Computed values

[DFT (PBE)] WIrGe2 [Fm-3m] (remark: without LO-TO splitting): highest zone-center phonon frequency = 202 cm⁻¹
[PET-OMat-S (machine-learned potential)] InScN2 [R3m] (remark: without LO-TO splitting): highest zone-center phonon frequency = 565 cm⁻¹
[DFT (PBEsol)] C14 YOs2 (remark: without LO-TO splitting): highest zone-center phonon frequency = 219 cm⁻¹
[PET-MAD-S 1.6 (machine-learned potential)] LiPbF3 [Pm-3m], on the lattice of LiBaF3 (remark: without LO-TO splitting): highest zone-center phonon frequency = 393 cm⁻¹
[r2SCAN meta-GGA] fluorite-type niobium dihydride [Fm-3m], +2.4% uniaxial strain along [001], other dimensions held (remark: without LO-TO splitting): highest zone-center phonon frequency = 1260 cm⁻¹
[SevenNet-l3i5 (machine-learned potential)] Ti2NbCN2 [I4mm] (remark: without LO-TO splitting): highest zone-center phonon frequency = 692 cm⁻¹
[DFT (PBEsol)] NaCl-type lutetium nitride (remark: without LO-TO splitting): highest zone-center phonon frequency = 235 cm⁻¹ [expt.: LuN (Fm-3m): highest zone-centre phonon = 273 cm⁻¹ (film, far-infrared FTIR)]
[DFT (PBEsol)] KScO2 [R-3m] (remark: without LO-TO splitting): highest zone-center phonon frequency = 520 cm⁻¹
[DFT (PBEsol)] alpha-gallium (remark: without LO-TO splitting): highest zone-center phonon frequency = 236 cm⁻¹ [expt.: highest zone-centre phonon = 246 cm⁻¹ (Raman scattering)]
[DFT (PBE)] ZnGeN2 [R-3m], -3.6% biaxial strain in the (0001) plane, other dimensions held (remark: without LO-TO splitting): highest zone-center phonon frequency = 657 cm⁻¹ [expt.: unstrained ZnGeN2 (Pna21): highest zone-centre phonon = 785.9 cm⁻¹ (single crystal, polarized micro-Raman)]
[r2SCAN meta-GGA] WMoIrCu [Pmm2] (remark: without LO-TO splitting): highest zone-center phonon frequency = 243 cm⁻¹
[DFT (PBEsol)] TiCuAl [I4mm] (remark: without LO-TO splitting): highest zone-center phonon frequency = 305 cm⁻¹
[DFT-LDA] Al4P3As [R3m] (remark: without LO-TO splitting): highest zone-center phonon frequency = 460 cm⁻¹
[DFT (PBEsol)] Ta2NbN3 [R32] (remark: without LO-TO splitting): highest zone-center phonon frequency = 582 cm⁻¹
[DFT (PBEsol)] pyrite iron disulfide [Pa-3] (remark: without LO-TO splitting): highest zone-center phonon frequency = 441 cm⁻¹ [expt.: highest zone-centre phonon = 430 cm⁻¹ (pyrite, cubic, single crystal, 300 K, micro-Raman)]
[DFT (PBEsol)] LaI3 (lanthanum iodide) [Fm-3m] (remark: without LO-TO splitting): highest zone-center phonon frequency = 123 cm⁻¹